Simulation summary

Cs₂GeCl₆ in Fm3̄m was studied in PBEsol, where its average volume per atom equals 29.5 Å^3/atom. Measurements on Cs2GeCl6 (Fm-3m) find a volume of 29.56 Å³/atom (diffraction).
La₂LuAlO₆ in R3̄ ((0001) biaxial strain, ε = -2.25%) was studied in PBE, where its average volume per atom equals 12.6 Å^3/atom.